Experiment gives MoO3 (Pnma) an electron affinity of 6.4 eV. According to LDA, a two-dimensional crystal of orthorhombic MoO3 (thickness of 2 layers) has an electron affinity of 7.10 eV.
At the optB88-vdW level, the (11-20) surface plane of rhombohedral NbSiC2 (space group R3m, rhombohedral) (t_film = 6.4 Å) shows an electron affinity of 4.38 eV.
According to PBEsol, the (11-20) surface of TaNbC2 (space group P-6m2) (6.1 Å film) has a mean distance to the nearest neighbour of 2.099 Å, a distance between the film's outermost nuclei of 4.415 Å and a shortest distance between two atoms of 2.024 Å.
According to PBE+D3(BJ), the (110) surface plane of chalcopyrite CdGeAs2 (t_film = 8.4 Å) (remark: doubtful: it includes the strain energy of another functional's geometry) has a surface energy of 0.67 J/m².
At the PBE level, the (010) surface plane of monoclinic CuGaSSe (space group Cc, monoclinic) (t_film = 15.4 Å) shows an electron affinity of 4.19 eV.
At the HSE06 level, the (010) surface of Pb3Se2Te (space group P21/m) (4.4 Å film) shows an ionization potential of 5.16 eV.
At the PBE level, the (0001) surface plane of eta-TiNi3 (t_film = 18.7 Å) shows a surface energy of 2.09 J/m².
At the r²SCAN level, the (010) surface plane of monoclinic SiGe2N4 (space group P2_1/m, monoclinic) (t_film = 7.6 Å) (remark: doubtful: it includes the strain energy of another functional's geometry) shows a surface energy of 2.49 J/m².
According to SevenNet-0 (machine-learned potential), monoclinic ordered Ta0.2Nb0.8Ru (space group C2/m, monoclinic) has a volume of 16.2 Å³ per atom.
In experiments on bulk RuSb2 (orthorhombic marcasite-type, Pnnm), the band gap is 0.29 eV (single crystal, electrical resistivity). At the HSEsol level, the (010) surface plane of marcasite-type RuSb2 (t_film = 13.3 Å) (remark: doubtful: the step to a band edge, which was taken from another method's bands, may not hold here) shows a computed band gap of 0.32 eV.
At the HSEsol level, thorite (ThSiO4) shows a computed band gap of 6.83 eV.
At the revPBE level, Mg substituting for Al (site 1 of 2) in rhombohedral Al4C3 (space group R-3m) (1 in 16) (remark: doubtful: it includes the strain energy of another functional's geometry) shows a substitution energy of 2.33 eV.
According to PBE, a neutral Ru-on-Bi antisite in BiRuO3 (space group R3c) (30-atom cell, from the pure elements) has a formation energy of 1.88 eV.
According to LDA, Nb substituting for Mo in 2H-MoSe2 (space group P63/mmc) (under +3% of biaxial strain in the (0001) plane, 25% Nb) (remark: doubtful) has a net spin moment of the cell of 0.000 μB and a largest spin moment on one atom of 0.000 μB.
According to WC, the (110) surface of PbGe (space group F-43m) (6.8 Å film) has a density of states within about 0.2 eV of the Fermi level of 0.433 states/eV per atom.
According to r²SCAN, the (010) surface plane of orthorhombic ordered Zr0.5Ti0.5N (space group Pmmn, orthorhombic) (t_film = 6.6 Å) has a work function of 2.36 eV.